Simulation summary

ordered W₀.₅Mo₀.₅S₂ [P3̄m1], temperature: 300; r2SCAN+rVV10; lattice thermal conductivity along c at 300 K by the Boltzmann equation in r2SCAN: 1.01 W/(m K)
CeBi₆O₁₂ [P1], temperature: 300; r²SCAN; lattice thermal conductivity along c at 300 K by the Boltzmann equation in r2SCAN: 1.68 W/(m K)
K3OI [Pm-3m], temperature: 300; r²SCAN; lattice thermal conductivity along c at 300 K by the Boltzmann equation in r2SCAN: 0.86 W/(m K)
zircon-type YAsO4 [I41/amd], temperature: 300; r²SCAN; lattice thermal conductivity along c at 300 K by the Boltzmann equation in r2SCAN: 17.91 W/(m K)
chalcopyrite BeGeP₂, temperature: 300; r²SCAN; lattice thermal conductivity along c at 300 K by the Boltzmann equation in r2SCAN: 69.74 W/(m K); rise in the lattice thermal conductivity in r2SCAN at 300 K with one isotope of each element: 19.5 %
LiMoO₂ [P1̄], temperature: 300; r²SCAN; lattice thermal conductivity along c at 300 K by the Boltzmann equation in r2SCAN: 3.39 W/(m K)
Cs₂W₃Mo₃Te₆ [P6̄], temperature: 300; r2SCAN+rVV10; lattice thermal conductivity along c at 300 K by the Boltzmann equation in r2SCAN: 5.16 W/(m K)
CdAl₂GeP₄ [I4̄2m], temperature: 300; r²SCAN; lattice thermal conductivity along c at 300 K by the Boltzmann equation in r2SCAN: 18.67 W/(m K)
chalcopyrite MgSiN₂, temperature: 300; r2SCAN+rVV10; lattice thermal conductivity along c at 300 K by the Boltzmann equation in r2SCAN: 59.38 W/(m K) [expt.: MgSiN2 (Pna21): thermal conductivity = 23 W/(m K) (polycrystal, 300 K)]
Cd₄In₈Sn₄AsP₁₅ [Cm], temperature: 300; r2SCAN+rVV10; lattice thermal conductivity along c at 300 K by the Boltzmann equation in r2SCAN: 20.55 W/(m K)
BaCaSn₂Te₂O₁₂ [P312], temperature: 300; r²SCAN; lattice thermal conductivity along c at 300 K by the Boltzmann equation in r2SCAN: 2.22 W/(m K)
Cs₄NbInP₄ [I222], temperature: 300; r²SCAN; lattice thermal conductivity along c at 300 K by the Boltzmann equation in r2SCAN: 0.95 W/(m K)
MgCd3Sb8 [C222], temperature: 300; r2SCAN+rVV10; lattice thermal conductivity along c at 300 K by the Boltzmann equation in r2SCAN: 1.90 W/(m K)
ordered Hg₀.₅Zn₀.₅Se [Pna2₁], temperature: 300; r²SCAN; lattice thermal conductivity along c at 300 K by the Boltzmann equation in r2SCAN: 0.79 W/(m K)
Cs₅SnBi₂P [P2₁/c], temperature: 300; r2SCAN+rVV10; lattice thermal conductivity along c at 300 K by the Boltzmann equation in r2SCAN: 0.26 W/(m K)
FrNb₃O₈ [P2₁/m], temperature: 300; r²SCAN; lattice thermal conductivity along c at 300 K by the Boltzmann equation in r2SCAN: 1.75 W/(m K)
Cd₂Se₇O₁₆ [P1], temperature: 300; r²SCAN; lattice thermal conductivity along c at 300 K by the Boltzmann equation in r2SCAN: 0.65 W/(m K)
ZnBe2S3 [I-4m2], temperature: 300; r²SCAN; lattice thermal conductivity along c at 300 K by the Boltzmann equation in r2SCAN: 18.04 W/(m K)
ZnAlAsSe [P3m1], temperature: 300; r2SCAN+rVV10; lattice thermal conductivity along c at 300 K by the Boltzmann equation in r2SCAN: 9.98 W/(m K)
Mg2SbN3 [Imm2], temperature: 300; r²SCAN; lattice thermal conductivity along c at 300 K by the Boltzmann equation in r2SCAN: 46.10 W/(m K)
ordered W₀.₅Mo₀.₅Te₂ [P6̄m2], temperature: 300; r2SCAN+rVV10; lattice thermal conductivity along c at 300 K by the Boltzmann equation in r2SCAN: 1.70 W/(m K)
Mg₂W₃O₈ [P6₃mc], temperature: 300; r²SCAN; lattice thermal conductivity along c at 300 K by the Boltzmann equation in r2SCAN: 11.32 W/(m K)
Si3BAs5 [C2/m], temperature: 300; r²SCAN; lattice thermal conductivity along c at 300 K by the Boltzmann equation in r2SCAN: 11.56 W/(m K)
2H-GaAs, temperature: 300; r²SCAN; lattice thermal conductivity along c at 300 K by the Boltzmann equation in r2SCAN: 36.59 W/(m K) [expt.: GaAs (F-43m): thermal conductivity = 0.46 W/(cm K) (high resistivity)]
Y₂ThGe₄Si₈O₄ [R3̄m], temperature: 300; r²SCAN; lattice thermal conductivity along c at 300 K by the Boltzmann equation in r2SCAN: 5.76 W/(m K)
Li2CuVSe2S2 [Cmm2], temperature: 300; r²SCAN; lattice thermal conductivity along c at 300 K by the Boltzmann equation in r2SCAN: 9.74 W/(m K)
Ca₂WRe₂O₁₂ [C2/c], temperature: 300; r²SCAN; lattice thermal conductivity along c at 300 K by the Boltzmann equation in r2SCAN: 1.28 W/(m K)
HfSiO4 [I41/amd], temperature: 300; r²SCAN; lattice thermal conductivity along c at 300 K by the Boltzmann equation in r2SCAN: 22.25 W/(m K); ratio of the lattice thermal conductivity to the linear expansion at 300 K in r2SCAN: 7.24 MW/m [expt.: thermal conductivity = 11 W/(m K) (polycrystal, 295 K)]
PtSnS [Pca21], temperature: 300; r²SCAN; lattice thermal conductivity along c at 300 K by the Boltzmann equation in r2SCAN: 15.07 W/(m K)
Mg₂ZnF₆ [Pnnm], temperature: 300; r²SCAN; lattice thermal conductivity along c at 300 K by the Boltzmann equation in r2SCAN: 13.99 W/(m K)
KTlIn₂TeSe₃ [P2₁], temperature: 300; r2SCAN+rVV10; lattice thermal conductivity along c at 300 K by the Boltzmann equation in r2SCAN: 0.96 W/(m K)
CdBe₄Se₅ [I4̄m2], temperature: 300; r2SCAN+rVV10; lattice thermal conductivity along c at 300 K by the Boltzmann equation in r2SCAN: 5.39 W/(m K)